Compound & Space group & Functional & Volume [Å3/atom] & measured \\
\hline
Ag$_{5}$PS$_{4}$Cl$_{2}$ & Amm2 & PET-OMat-S (machine-learned potential) & 22 & volume 21.53 Å³/atom (diffraction) \\